First-principles data

When alpha-PbO2-type magnesium difluoride is calculated with WC, the calculated width of the largest electronic gap close to E_F is 7.093 eV and the calculated highest occupied to lowest unoccupied eigenvalue gap is 7.093 eV. When MgF2 (P42/mnm) is measured, the band gap is 12.4 eV (reflectance).
When As incorporated on the S sublattice (AsS) (5-fold site) in SrSnS₃ (strontium tin sulfide) [Cmcm, no. 63] (substituted fraction x = 1/18) is calculated with TASK, the calculated width of the largest electronic gap close to E_F is 1.024 eV and the calculated highest occupied to lowest unoccupied eigenvalue gap is 1.024 eV.